{"formula": "CoPt2Cu", "sg": "P4/mmm", "xc": "r²SCAN", "V/N [Å3/atom]": 13.4}
{"formula": "InGa2TeSe2", "sg": "Cm", "xc": "rVV10", "V/N [Å3/atom]": 29.3}
{"formula": "Cu₄ZnCdSi₂S₄Se₄", "sg": "P1", "xc": "r²SCAN", "V/N [Å3/atom]": 20.1}
{"formula": "NaAcPb₂S₄", "sg": "I4̄m2", "xc": "SevenNet-l3i5 (machine-learned potential)", "V/N [Å3/atom]": 27.0}
{"formula": "Sb₄As₂Te₃S", "sg": "Cm", "xc": "r2SCAN+D3(BJ)", "V/N [Å3/atom]": 29.3}
{"formula": "YMoN₃", "sg": "P2₁/m", "xc": "PET-OMat-S (machine-learned potential)", "V/N [Å3/atom]": 15.6}
{"formula": "BeZnTe₂", "sg": "P3m1", "xc": "PBEsol", "V/N [Å3/atom]": 24.9}
{"formula": "Ba₄Ca₄ZnCd₃", "sg": "Cm", "xc": "PET-OMAD-S (machine-learned potential)", "V/N [Å3/atom]": 38.7}
{"formula": "rh-In₂O₃", "xc": "WC", "V/N [Å3/atom]": 13.0, "lab value": "volume = 12.61 Å³/atom (diffraction)"}
{"formula": "Bi₂O₃", "sg": "P31c", "xc": "PBEsol", "V/N [Å3/atom]": 15.3, "lab value": "Bi2O3 (P-421c): volume = 16.88 Å³/atom (diffraction)"}
{"formula": "Ni2Cu3", "sg": "C2/m", "xc": "r²SCAN", "V/N [Å3/atom]": 11.0}
{"formula": "SrB₂PbS₆", "sg": "P1̄", "xc": "SevenNet-l3i5+D3(BJ) (machine-learned potential)", "V/N [Å3/atom]": 23.0}